With r2SCAN, we obtain for monoclinic ordered Zn$_{0.5}$Cd$_{0.5}$S$_{0.5}$Se$_{0.5}$ [Cm, #8] ((001) plane strained biaxially by -0.5%) a cell length a of 15.05 Å, a lattice constant b of 4.028 Å, a lattice constant c of 7.106 Å, a D$_{calc}$ of 5.021 g/cc, a mean nearest-neighbour (NN) spacing of 2.420 Å and a minimum distance from S to its nearest neighbors of 2.319 Å.
Calculations on orthorhombic Cd2 Hg1 S2 Te1 [Imm2, #44] ((010) plane strained biaxially by +1.5%) with HSE06 yield a cell length a of 4.399 Å, a lattice constant b of 12.80 Å, a lattice constant c of 6.182 Å, a D$_{calc}$ of 5.886 g/cc, a mean nearest-neighbour (NN) spacing of 2.611 Å and a minimum distance from Hg to its nearest neighbors of 2.591 Å.
Calculations on Ba5P4 [Cmce] with r2SCAN yield a cell length a of 16.63 Å, a lattice constant b of 8.396 Å, a lattice constant c of 8.482 Å, a D$_{calc}$ of 4.547 g/cc, a mean nearest-neighbour (NN) spacing of 3.021 Å and a mean nearest-neighbour (NN) separation for phosphorus of 2.759 Å. Experimentally, Ba5P4 (Cmce) has a = 16.521, b = 8.342, c = 8.422 Å (on the paper's own axes).
Calculations on monoclinic cadmium zinc oxide (Cd$_{2}$ZnO$_{3}$) [Cc, #9] (at a pressure of 2.5 GPa) with r2SCAN yield a cell length a of 5.909 Å, a lattice constant b of 10.43 Å, a lattice constant c of 5.853 Å, a D$_{calc}$ of 6.543 g/cc, a mean nearest-neighbour (NN) spacing of 2.030 Å and a minimum distance from Zn to its nearest neighbors of 1.953 Å.
With HSE06, we obtain for rhombohedral ordered Cd$_{0.75}$Zn$_{0.25}$Se [R3m, #160] a cell length a of 4.260 Å, a lattice constant c of 41.99 Å, a D$_{calc}$ of 5.423 g/cc, a mean nearest-neighbour (NN) spacing of 2.585 Å, a minimum distance from Se to its nearest neighbors of 2.465 Å and a maximum first-shell Se–neighbour separation r$_{max}$ of 2.658 Å.
Calculations on CaAl2Si2-type BaCd$_{2}$As$_{2}$ with r2SCAN yield a cell length a of 4.551 Å, a lattice constant c of 7.738 Å, a D$_{calc}$ of 6.126 g/cc, a mean nearest-neighbour (NN) spacing of 2.869 Å, a minimum distance from As to its nearest neighbors of 2.755 Å and a maximum first-shell As–neighbour separation r$_{max}$ of 2.829 Å. Experimentally, BaCd2As2 (P-3m1) has a = 4.492, c = 7.689 Å (powder X-ray diffraction).
With r2SCAN, we obtain for tetragonal sodium lithium selenide (NaLiSe) [P4/nmm, #129] a cell length a of 4.189 Å, a lattice constant c of 6.792 Å, a D$_{calc}$ of 3.035 g/cc and a mean nearest-neighbour (NN) spacing of 2.689 Å.
Calculations on tialite (dialuminium titanium pentaoxide) ((100) plane strained biaxially by +0.75%) with r2SCAN yield a cell length a of 3.569 Å, a lattice constant b of 9.417 Å, a lattice constant c of 9.743 Å, a D$_{calc}$ of 3.687 g/cc, a mean nearest-neighbour (NN) spacing of 1.852 Å and a minimum distance from O to its nearest neighbors of 1.836 Å. In experiments on Al2TiO5 (orthorhombic pseudobrookite type, Cmcm), a = 3.593, b = 9.431, c = 9.637 Å (powder, 300 K, Cmcm setting, time-of-flight neutron diffraction, on the paper's own axes). In experiments on unstrained Al2TiO5 (orthorhombic, Cmcm), the density is 3.67 g/cm³ (298 K).
With r2SCAN, we obtain for monoclinic ordered Sn$_{0.2}$Ge$_{0.7}$Si$_{0.1}$ [Cm, #8] a cell length a of 21.45 Å, a lattice constant b of 4.119 Å, a lattice constant c of 5.819 Å, a D$_{calc}$ of 5.194 g/cc, a mean nearest-neighbour (NN) spacing of 2.470 Å and a lattice parameter β (conventional cell) of 105.7 °.
With r2SCAN, we obtain for SnGeSSe [Cm] a cell length a of 6.885 Å, a lattice constant b of 3.976 Å, a lattice constant c of 7.602 Å, a D$_{calc}$ of 5.062 g/cc, a mean nearest-neighbour (NN) spacing of 2.671 Å and an average bond length from Se to its 3 closest atoms of 2.650 Å.
Calculations on orthorhombic ordered Ta$_{0.5}$Nb$_{0.5}$P [Pmm2, #25] with r2SCAN yield a cell length a of 3.331 Å, a lattice constant b of 3.331 Å, a lattice constant c of 11.43 Å, a D$_{calc}$ of 8.796 g/cc and a mean nearest-neighbour (NN) spacing of 2.532 Å.
With r2SCAN, we obtain for trigonal Al1 As1 In2 P2 [P3m1, #156] ((0001) plane strained biaxially by -3%) a cell length a of 3.998 Å, a lattice constant c of 10.26 Å, a D$_{calc}$ of 4.601 g/cc, a mean nearest-neighbour (NN) spacing of 2.442 Å, a minimum distance from In to its nearest neighbors of 2.500 Å and a maximum first-shell In–neighbour separation r$_{max}$ of 2.633 Å.
With r2SCAN, we obtain for tetragonal cadmium zinc selenide (Cd$_{2}$ZnSe$_{3}$) [I$\bar{4}$m2, #119] (at a pressure of 3 GPa) a cell length a of 4.136 Å, a lattice constant c of 17.87 Å, a D$_{calc}$ of 5.727 g/cc, a mean nearest-neighbour (NN) spacing of 2.523 Å, a minimum distance from Se to its nearest neighbors of 2.442 Å and a maximum first-shell Se–neighbour separation r$_{max}$ of 2.607 Å.
With r2SCAN, we obtain for monoclinic ordered Cs$_{0.25}$Rb$_{0.25}$K$_{0.5}$CdAs [C2/m, #12] (under uniaxial strain of +1.2% in the [001] direction) a cell length a of 22.65 Å, a lattice constant b of 4.536 Å, a lattice constant c of 7.977 Å, a D$_{calc}$ of 4.530 g/cc, a mean nearest-neighbour (NN) spacing of 2.994 Å and a minimum distance from Rb to its nearest neighbors of 3.797 Å.
With PBEsol, we obtain for hexagonal MnCo$_{5}$ intermetallic [P$\bar{6}$2m, #189] (remark: doubtful) a cell length a of 4.251 Å, a lattice constant c of 3.914 Å, a D$_{calc}$ of 9.476 g/cc and a mean nearest-neighbour (NN) spacing of 2.414 Å.
With r2SCAN, we obtain for Ge5Si [P-3m1] a cell length a of 3.964 Å, a lattice constant c of 19.65 Å, a D$_{calc}$ of 4.858 g/cc and a mean nearest-neighbour (NN) spacing of 2.428 Å.
With HSE06, we obtain for K2CdBr2Cl2 [C2/m] (-0.75% biaxial strain in the (001) plane) a cell length a of 14.58 Å, a lattice constant b of 4.153 Å, a lattice constant c of 8.323 Å, a D$_{calc}$ of 3.210 g/cc, a mean nearest-neighbour (NN) spacing of 2.838 Å and a minimum distance from Br to its nearest neighbors of 2.869 Å.
Calculations on monoclinic Ba2 Pb1 S1 Se3 Sn1 [Pm, #6] with PBEsol yield a cell length a of 7.647 Å, a lattice constant b of 4.409 Å, a lattice constant c of 7.725 Å, a D$_{calc}$ of 5.886 g/cc, a mean nearest-neighbour (NN) spacing of 2.999 Å and a lattice parameter β (conventional cell) of 109.6 °.
With r2SCAN, we obtain for trigonal zirconium hafnium niobium nitride (ZrHfNbN$_{3}$) [P3m1, #156] ((0001) plane strained biaxially by -1.5%) a cell length a of 3.146 Å, a lattice constant c of 7.889 Å, a D$_{calc}$ of 9.937 g/cc, a mean nearest-neighbour (NN) spacing of 2.221 Å, a minimum distance from Nb to its nearest neighbors of 2.218 Å and a maximum first-shell Nb–neighbour separation r$_{max}$ of 2.255 Å.
With HSE06, we obtain for monoclinic Br6 P1 Rb1 [C2/m, #12] ((001) plane strained biaxially by -1.5%) a cell length a of 11.01 Å, a lattice constant b of 7.910 Å, a lattice constant c of 8.413 Å, a D$_{calc}$ of 3.383 g/cc, a mean nearest-neighbour (NN) spacing of 2.505 Å and a minimum distance from Br to its nearest neighbors of 2.321 Å.
Calculations on tetragonal As1 Li2 S4 Tl1 [I$\bar{4}$2m, #121] with r2SCAN yield a cell length a of 6.620 Å, a lattice constant c of 8.238 Å, a D$_{calc}$ of 3.877 g/cc and a mean nearest-neighbour (NN) spacing of 2.388 Å.
With r2SCAN, we obtain for Ag2In3 [P-3m1] a cell length a of 4.730 Å, a lattice constant c of 5.904 Å, a D$_{calc}$ of 8.130 g/cc and a mean nearest-neighbour (NN) spacing of 2.866 Å.
Calculations on orthorhombic Al2 Ga1 N1 P2 [Imm2, #44] (at a pressure of 1.5 GPa) with r2SCAN yield a cell length a of 3.621 Å, a lattice constant b of 10.89 Å, a lattice constant c of 5.033 Å, a D$_{calc}$ of 3.341 g/cc, a mean nearest-neighbour (NN) spacing of 2.062 Å and a minimum distance from Al to its nearest neighbors of 1.877 Å.
Calculations on tetragonal ordered AuIn$_{0.5}$Ga$_{0.5}$Te$_{2}$ [I$\bar{4}$, #82] (at a pressure of 8 GPa) with r2SCAN yield a cell length a of 6.105 Å, a lattice constant c of 12.10 Å, a D$_{calc}$ of 8.019 g/cc, a mean nearest-neighbour (NN) spacing of 2.595 Å and an average nearest-neighbor distance at the 4-coordinate Au site of 2.638 Å.
With r2SCAN+rVV10, we obtain for 2H-molybdenum(IV) telluride ((0001) plane strained biaxially by -1%) a cell length a of 3.511 Å, a lattice constant c of 14.28 Å, a D$_{calc}$ of 7.651 g/cc, a mean nearest-neighbour (NN) spacing of 2.717 Å, a minimum distance from Te to its nearest neighbors of 2.717 Å and a maximum first-shell Te–neighbour separation r$_{max}$ of 2.717 Å. Measurements on unstrained MoTe2 (2H, P63/mmc) find a = 3.519, c = 13.964 Å (slightly Te-deficient, MoTe2-x with x 0.01 to 0.1). Measurements on unstrained MoTe2 (P63/mmc) find a density of 7.7 g/cm³.
Calculations on monoclinic F2 H4 P2 Sn1 [C2/m, #12] ((001) plane strained biaxially by -3%) with r2SCAN+D3(BJ) yield a cell length a of 11.91 Å, a lattice constant b of 3.879 Å, a lattice constant c of 5.593 Å, a D$_{calc}$ of 2.957 g/cc, a mean nearest-neighbour (NN) spacing of 1.587 Å and a minimum distance from H to its nearest neighbors of 1.405 Å.
Calculations on reidite (ZrSiO4) [I41/a] (+2.4% biaxial strain in the (001) plane) with HSE06 yield a cell length a of 4.842 Å, a lattice constant c of 10.27 Å, a D$_{calc}$ of 5.058 g/cc, a mean nearest-neighbour (NN) spacing of 1.751 Å, a minimum distance from Si to its nearest neighbors of 1.662 Å and a maximum first-shell Si–neighbour separation r$_{max}$ of 1.662 Å. Experiment gives ZrSiO4 (scheelite-type, I41/a) a = 4.73, c = 10.48 Å (high-pressure phase). Experiment gives unstrained ZrSiO4 (scheelite type, I41/a) a density of 5.19 g/cm³.
With r2SCAN, we obtain for orthorhombic beryllium zinc sulfide (BeZn$_{2}$S$_{3}$) [Imm2, #44] a cell length a of 3.675 Å, a lattice constant b of 11.04 Å, a lattice constant c of 5.240 Å, a D$_{calc}$ of 3.686 g/cc and a mean nearest-neighbour (NN) spacing of 2.186 Å.
With PBEsol, we obtain for orthorhombic C1 Si5 [Imm2, #44] a cell length a of 3.535 Å, a lattice constant b of 10.80 Å, a lattice constant c of 5.086 Å, a D$_{calc}$ of 2.606 g/cc, a mean nearest-neighbour (NN) spacing of 2.057 Å and a minimum distance from Si to its nearest neighbors of 1.902 Å.
With r2SCAN, we obtain for orthorhombic Ge1 O1 Sr3 [Imma, #74] a cell length a of 7.119 Å, a lattice constant b of 10.10 Å, a lattice constant c of 7.157 Å, a D$_{calc}$ of 4.539 g/cc and a mean nearest-neighbour (NN) spacing of 2.673 Å.
With r2SCAN, we obtain for tetragonal francium rubidium hydride (Fr$_{2}$RbH$_{3}$) [I4/mmm, #139] a cell length a of 4.502 Å, a lattice constant c of 19.00 Å, a D$_{calc}$ of 4.608 g/cc, a mean nearest-neighbour (NN) spacing of 3.081 Å, a minimum distance from Rb to its nearest neighbors of 2.991 Å and a maximum first-shell Rb–neighbour separation r$_{max}$ of 3.184 Å.
Calculations on monoclinic O2 S2 Sb4 Se1 Te1 [Cm, #8] (under uniaxial strain of -1% in the [010] direction) with r2SCAN+D3(BJ) yield a cell length a of 11.54 Å, a lattice constant b of 4.060 Å, a lattice constant c of 10.43 Å, a D$_{calc}$ of 5.532 g/cc, a mean nearest-neighbour (NN) spacing of 2.332 Å and a minimum distance from S to its nearest neighbors of 2.430 Å.